Computed values

1. Se2S (C2): PBE+D3(BJ) highest phonon frequency at q = 0 for the cell used in the calculation 305.1 1/cm, ΔH_mix from the P3121 end members Se and S 27.19 meV per atom
2. VWC (#31), (100) slab, t_film = 7.4 Å: PET-OMat-S (machine-learned potential) specific surface energy 3.33 J/m²
3. CoAgAs4 (#14), (010) slab, t_film = 9.0 Å: GGA-PBE mean nearest-neighbor separation 2.351 Å, separation of the film's two opposite outermost atomic planes 7.405 Å, shortest nearest-neighbor distance 2.302 Å
4. CoCO3 (R-3c): optB88-vdW (remark: not the ground state) maximum local spin moment 2.605 μ_B
5. SnHfO3 (#148), 2D form, thickness of 2 layers: LDA electron affinity χ 2.62 eV
6. MgZnCl4 (#10), 2D form, thickness of 2 layers: PBE+D3(BJ) ionization energy 7.89 eV
7. HfZrAu4 (C2/m), (100) surface, 13.1 Å film: GGA-PBEsol mean nearest-neighbor separation 2.863 Å, separation of the film's two opposite outermost atomic planes 11.61 Å, shortest nearest-neighbor distance 2.819 Å
8. delta′-NbN, (10-10) slab, t_film = 5.1 Å: GGA-PBEsol density of states within about 0.2 eV of the Fermi energy 0.783 states/eV per atom
9. Mg3Br5Cl, 2D form: PW91 (remark: doubtful: the cell and its end members may not have kept one structure) mixing energy relative to isostructural MgCl2 and MgBr2 sheets 2.313 meV per atom
10. AlBN2 (#156): TPSS calculated band gap 4.29 eV
11. CoAl (#166), Va_Al (q = 0), 32-atom simulation cell: GGA-PBEsol average outward relaxation of the first-neighbor shell around the defect -0.076 Å, maximum atomic displacement in the host lattice 0.135 Å
12. PdSi (#129): GGA-PBE cell length a 3.395 Å, c-axis length 5.042 Å, mass density 7.689 g/cm³, mean nearest-neighbor separation 2.471 Å, shortest nearest-neighbor distance 2.471 Å [lab value: PdSi (MnP type, Pnma): density 7.693 g/cm³ (X-ray density)]
13. PbBr2 (#164): PBE0@PBE calculated band gap 3.98 eV [lab value: PbBr2 (Pnma): optical gap 3.97 eV (8 K, polarized reflectance)]
14. Al2AsP (#115): GGA-PBEsol mass density 3.065 g/cm³, mean nearest-neighbor separation 2.400 Å, average distance between P and its 4 nearest neighbours 2.386 Å, average distance between As and its 4 nearest neighbours 2.442 Å
15. Fe4Co (C2/m), (001) surface, 10.3 Å film: RPBE (remark: doubtful) density of states within about 0.2 eV of the Fermi energy 2.131 states/eV per atom
16. rock-salt GdS, (110) slab, t_film = 9.8 Å: GGA-PBEsol (remark: not the ground state) magnetization M 3.50 μB/atom
17. VP, (10-10) slab, approx. thickness 8 Å, As instead of the outermost P: GGA-PBE density of states within about 0.2 eV of the Fermi energy 0.820 states/eV per atom, spin polarization around the Fermi energy 2.57 %, maximum local spin moment 0.777 μ_B
18. SnSiO4 (#113), Sn_Si (q = 0), 24-atom simulation cell: SCAN calculated maximum gap around the Fermi energy 3.033 eV, calculated gap between the highest occupied and lowest unoccupied levels 3.033 eV
19. antifluorite Li2S (Fm-3m), (110) surface, 10.1 Å film: GGA-PBE ionization energy 5.44 eV
20. WMoSe3Te (#10), 2D form, 1-layer: HSE06@PBE (remark: doubtful) ionization energy 4.98 eV
21. β-cristobalite SiO2 (#122), (110) slab, t_film = 12.5 Å: GGA-PBE calculated band gap 3.69 eV [lab value: bulk SiO2 (amorphous, fused silica): band gap 9.0 eV (298 K)]
22. HfZrNi2Sn2 (#160): LDA cell length a 4.244 Å, c-axis length 20.80 Å, mass density 9.591 g/cm³, mean nearest-neighbor separation 2.589 Å, shortest nearest-neighbor distance 2.579 Å
23. Ga2SeS, Se_S (q = 0) in a sheet, 48-site supercell, all Δμ = 0 relative to the elemental phases: MACE-MPA-0 (machine-learned potential) energy of formation 0.08 eV
24. HfZr3O8 (#111), Va_Zr (q = 0) (site 1 of 2), 24-site supercell, all Δμ = 0 relative to the elemental phases: GGA-PBEsol energy of formation 16.52 eV
25. FeCoMnNi (P4mm): r²SCAN atomic volume 11.9 Å³ per atom
26. Si6CGe5 (Pmm2), In substituting for Si (site 2 of 4), 1 in 12: HSEsol calculated maximum gap around the Fermi energy 0.647 eV, calculated gap between the highest occupied and lowest unoccupied levels 0.000 eV
27. rock-salt ZrC (Fm-3m), Ta substituting for Zr, 25% Ta: GGA-PBEsol cell length a 4.606 Å, mean dopant-site bond length (CN = 6) 2.303 Å, lattice volume change on a per-atom basis -4.140 %
28. skippenite (Bi2Se2Te) (#166), 2D form, thickness of 3 layers: LDA calculated band gap 0.55 eV [lab value: bulk Bi2Se2Te (alloy, R-3m): band gap 0.25 eV (ARPES at 10-80 K)]
29. TiVO4 (#65), Va_O (q = 0) (next to 2 Ti and 1 V), 24-atom simulation cell: GGA-PBEsol total magnetic moment per cell 5.995 μ_B, maximum local spin moment 1.383 μ_B
30. ZrTiSi2 (#31): PET-MAD-S 1.6 (machine-learned potential) formation energy from the elements -0.88 eV atom⁻¹
31. YB2C2 (#127), La_Y, 1 of 8 replaced: LAK (remark: doubtful: it includes the strain energy of another functional's geometry) substitutional energy 0.28 eV
32. Ge2SiN4 (#122), Va_Si (q = 0), 28-atom simulation cell: GGA-PBEsol average outward relaxation of the first-neighbor shell around the defect 0.060 Å, maximum atomic displacement in the host lattice 0.130 Å